Simulation summary

Fe₂SrPAs (space group I4mm, no. 107) / HISS+SOC / density of states within about 0.4 eV of the Fermi level 0.200 states/eV per atom
Mn2GeS4 (space group I-42m) / PBEsol / bulk modulus 31 GPa
half-Heusler NiVSb, at 2.5 GPa / PBEsol (remark: without LO-TO splitting) / highest zone-center phonon 238 cm⁻¹
BeCN₂ (space group I4̄m2, no. 119) / r2SCAN / volume 9 Å³ per atom
Y2TeSeH2 (space group P-6m2) / TASK / electron effective mass 0.34 electron masses
cubic GeS (space group Fm3̄m, no. 225) / r2SCAN / formation energy -0.2 eV per atom; vs expt.: GeS (Pnma): formation enthalpy -69 kJ/mol (298 K)
BaSrMg₄Ag₆ intermetallic (space group P6/mmm, no. 191) / WC / volume 23 Å³ per atom
ZrNbAl₄ intermetallic (space group F4̄3m, no. 216) / LDA / volume 16 Å³ per atom
Na₂CsRbSeS (space group Imm2, no. 44) / PBEsol / hole mass (harmonic mean over directions) 1.143 m_e / shear modulus (Hill average) 10.58 GPa / Young's modulus (Hill average) 27.29 GPa / Poisson's ratio (Hill average) 0.290 / longitudinal speed of sound in a polycrystal 3.211 km/s
GaAlSSe₂ (space group Cm, no. 8) / HSE06+D3(BJ) / volume 21 Å³ per atom
cadmium platinum phosphide CdPt₅P (space group P4/mmm, no. 123), fixed MgPt₅P cell / r2SCAN+SOC / density of states within about 0.2 eV of the Fermi level 0.432 states/eV per atom
TiZrPt₂S₄Se₄ (space group C2/m, no. 12) / r2SCAN+D3(BJ) / lowest optical phonon at the zone centre (negative if imaginary) -155.0 cm⁻¹
cadmium mercury zinc sulfide Cd₃HgZn₂S₆ (space group P3m1, no. 156) / optB88-vdW / hole mass (harmonic mean over directions) 0.325 m_e
Ta₆BSi₂ (space group P6̄2m, no. 189) / MACE-MPA-0 (machine-learned potential) (remark: without LO-TO splitting) / highest zone-center phonon 428 cm⁻¹
Cs4STe (space group R-3m) / HSE06 / volume 52 Å³ per atom
Si (space group Ia-3), at 8 GPa / r2SCAN (remark: doubtful: differences from other cells or methods may come from unequal k-meshes, smearings or other settings; without LO-TO splitting) / highest zone-center phonon 511 cm⁻¹; vs expt.: Si (Fd-3m) at ambient pressure: highest zone-centre phonon 520.9 cm⁻¹ (Raman)
barium zinc bismuth phosphide Ba₂Zn₄Bi₃P (space group C222, no. 21) / PBEsol / lowest optical phonon at the zone centre (negative if imaginary) 41.59 cm⁻¹
TeSe₂ (space group R3̄m, no. 166), under biaxial strain of +2% in the (0001) plane / r2SCAN+D3(BJ) / strain normal to the (0001) plane -1.831 %
Nb₂Ru₃Sn₂ intermetallic (space group R3m, no. 160) / r2SCAN / formation energy -0.4 eV per atom
Cu3Au-type Pt₃Zr / r2SCAN / lattice constant a 4.022 Å / density 17.26 g/cm³ / mean distance to the nearest neighbour 2.844 Å; vs expt.: a = 3.99 Å
CdI2-type HfSe₂, -0.5% uniaxial deformation along [112̄0] / rev-vdW-DF2 (remark: without LO-TO splitting) / highest zone-center phonon 216 cm⁻¹
TaNbGe (space group Fmmm), on the lattice of TaNbSi / r2SCAN (remark: without LO-TO splitting) / highest zone-center phonon 335 cm⁻¹
copper indium aluminum oxide Cu₂InAlO₄ (space group P2/m, no. 10) / PBEsol / hole mass (harmonic mean over directions) 1.146 m_e / shear modulus (Hill average) 54.72 GPa / Young's modulus (Hill average) 146.9 GPa / Poisson's ratio (Hill average) 0.342 / longitudinal speed of sound in a polycrystal 6.231 km/s
ZnSr₂S₂F₂ (space group P4̄m2, no. 115) / LDA (remark: without LO-TO splitting) / highest zone-center phonon 369 cm⁻¹
BiMg₄AsN₆ (space group Cm, no. 8) / r2SCAN / mean distance from the As site to its 4 nearest neighbours 1.819 Å
barium calcium lead sulfide Ba₂CaPb₃S₆ (space group C2/m, no. 12) / HSE06 / calculated band gap 2.4 eV
SnMgSe2 (space group P63mc) / r2SCAN (remark: doubtful: it includes the strain energy of another functional's geometry) / formation energy -0.8 eV per atom
ScHOSe (space group P2₁/m, no. 11) / PBEsol / transverse speed of sound in a polycrystal 2.634 km/s / elastic Debye temperature 365.5 K
sodium terbium oxide NaTbO₂ (space group I4₁/amd, no. 141), under biaxial strain of +0.5% in the (001) plane / HISS / volume 14 Å³ per atom
NbRhCo₄ intermetallic (space group F4̄3m, no. 216) / r2SCAN+rVV10 / magnetic moment 1.2 μB per atom
FeSi-type GaPd, fixed PdAl cell / r2SCAN / mean distance to the nearest neighbour 2.529 Å / mean distance from the Ga site to its 7 nearest neighbours 2.607 Å
Ga₅P₃As₂ (space group R3m, no. 160) / PBEsol / formation energy -0.4 eV per atom